Rb₂AsOF₅ in I4mm
functional: SevenNet-0 (machine-learned potential)
volume: 18.6 Å³/atom

NbWO₅ in P4/nmm
functional: r²SCAN+rVV10
computed E_g: 0.00 eV

Al₄P₂BiAs in I4̄
functional: rSCAN
m_h* (harmonic average over directions): 0.272 m_0
energy of mixing ΔE_mix (reference states: Al₂PBi and Al₂PAs, both in space group I4̄2d): 25.38 meV/atom

Au₂Cu₂Sn in I4mm, Pd substitutional on Au (Pd_Au) (10-fold site), sublattice concentration 1/10
functional: r2SCAN meta-GGA
ΔE_sub: -0.34 eV

Mn₄Fe₂Pd₂Co₃Ni in I4mm
functional: SevenNet-l3i5 (machine-learned potential)
remark: doubtful: it relaxed to a cell whose proportions differ from the given one's by over 8%
highest phonon frequency at q = 0 for the cell used in the calculation: 380.5 cm⁻¹
energy of mixing ΔE_mix (reference states: Mn₂FePdNi₂ and Mn₂FePdCo₂, both in space group P4mm): 9.723 meV/atom

YCuAl in P6̄2m
functional: vdW-DF2
DOS near E_F (about ±0.4 eV): 0.563 states/eV per atom

Nb₂WReSe₈ in Pmm2, Sb substitutional on Se (Sb_Se) (site 3 of 4), sublattice concentration 1/16
functional: PET-OMat-S (machine-learned potential)
remark: doubtful: it includes the strain energy of another functional's geometry
ΔE_sub: 0.97 eV

CaF2-type cobalt disilicide, Rh substitutional on Si (Rh_Si), sublattice concentration 1/16
functional: r2SCAN meta-GGA
ΔE_sub: 0.69 eV

Li₂IrBr₆ in R3̄
functional: r²SCAN+D3(BJ)
DOS near E_F (about ±0.4 eV): 0.651 states/eV per atom

SrMgAl₄ in P6/mmm
functional: DFT (PBEsol)
K_0: 46 GPa

Ni₅Pt₃Sn₈ in C2/m
functional: BEEF-vdW
remark: doubtful: it includes the strain energy of another functional's geometry
energy of mixing ΔE_mix (reference states: PtSn and NiSn, both in space group P63/mmc): -2.488 meV/atom

MgSnSi₂O₆, neutral Mg-on-Si antisite defect (Mg_Si) in a sheet, relative to the pure elements, supercell of 30 atoms
functional: revTPSS
remark: doubtful: it includes the strain energy of another functional's geometry
formation enthalpy: 5.47 eV

Hf2ZrTiN2 in Amm2, neutral Hf vacancy, 24-atom cell
functional: DFT (PBEsol)
DOS near E_F (about ±0.4 eV): 0.593 states/eV per atom

ordered Cd₀.₇₅Zn₀.₂₅Te in I4̄2m
functional: Stillinger-Weber (force field)
volume: 32.5 Å³/atom

LaRhP in P63/mmc, (11-20) surface, 4.1 Å film
functional: r2SCAN meta-GGA
γ_surf: 1.39 J/m²

Mg₄IrCu₃ in P4/mmm, neutral Cu monovacancy (V_Cu) (site 3 of 3), relative to the pure elements, supercell of 32 atoms
functional: DFT (PBEsol)
formation enthalpy: 0.25 eV

Ba2Ca3Ag2 in C2/m, (110) surface, 8.4 Å film
functional: PET-MAD-S 1.6 (machine-learned potential)
γ_surf: 0.55 J/m²

LaTiGe3 in P63/mmc, Gd substituting for La, 1 in 6
functional: HSE06 hybrid DFT
DOS near E_F (about ±0.4 eV): 0.223 states/eV per atom
spin polarization P close to the Fermi level: -0.16 %
total magnetization of the cell: 7.019 Bohr magnetons
largest on-site spin moment: 7.111 Bohr magnetons

ordered Ga₀.₇₅Al₀.₂₅P₀.₂₅As₀.₇₅ in Pc, Sn substitutional on Al (Sn_Al), sublattice concentration 1/4
functional: r2SCAN meta-GGA
computed gap between the highest occupied and lowest unoccupied levels: 0.000 eV

Co₄Zn in I4/m, (110)-oriented surface, film thickness 11.8 Å
functional: EV93
DOS near E_F (about ±0.2 eV): 1.136 states/eV per atom
spin polarization P close to the Fermi level: -70.14 %
largest on-site spin moment: 1.896 Bohr magnetons

AgAlSe2 in R-3m, neutral Se-on-Al antisite, 28-atom cell
functional: HSE06 hybrid DFT
computed width of the largest electronic gap close to E_F: 1.290 eV
computed gap between the highest occupied and lowest unoccupied levels: 0.000 eV
observed: undoped AgAlSe2 (I-42d): band gap = 2.55 eV

CaSn2 in R-3m, (11-20) surface, 11.1 Å film
functional: DFT (PBEsol)
DOS near E_F (about ±0.2 eV): 0.676 states/eV per atom

HfZr₄TiN₆ in Pm, neutral Zr monovacancy (V_Zr) (site 4 of 4), 24-atom supercell
functional: r2SCAN meta-GGA
DOS near E_F (about ±0.4 eV): 0.298 states/eV per atom

Mn2Ge in P63/mmc, As substituting for Mn (11-fold site), 1 in 24
functional: r2SCAN meta-GGA
DOS near E_F (about ±0.4 eV): 0.551 states/eV per atom
spin polarization P close to the Fermi level: -26.94 %
largest on-site spin moment: 3.562 Bohr magnetons

vacancy-ordered double perovskite Cs2TeBr6 in Fm-3m, S substituting for Br, 1 in 24
functional: DFT (PBEsol)
ΔE_sub: 2.20 eV

RuNiSi in P3m1, Pt substitutional on Ru (Pt_Ru) (next to 5 Ni, 3 Ru and 6 Si), Pt doping level: 25%
functional: WC
DOS near E_F (about ±0.4 eV): 0.566 states/eV per atom

TaOI₂ in C2/m, isolated sheet, layer count 1
functional: r²SCAN+D3(BJ)
computed E_g: 1.24 eV

Sr₄IrPt₃Si₄ in I4̄2m
functional: optPBE-vdW
computed E_g: 0.00 eV

NiCuSn₂ in P3̄m1, Pb substitutional on Sn (Pb_Sn), sublattice concentration 1/18
functional: BEEF-vdW
remark: doubtful: it includes the strain energy of another functional's geometry
ΔE_sub: 0.59 eV

Sc₄SiAsS₂ in P2/m, neutral As monovacancy (V_As), 32-atom supercell
functional: HISS
DOS near E_F (about ±0.4 eV): 0.249 states/eV per atom

Ga3Al2N2Sb3 in Cm
functional: HSE06 hybrid DFT
remark: doubtful: it includes the strain energy of another functional's geometry
E_f: -0.15 eV atom⁻¹

Ni3Al in Pmmn, (100) surface, 4.0 Å film
functional: r2SCAN meta-GGA
γ_surf: 2.07 J/m²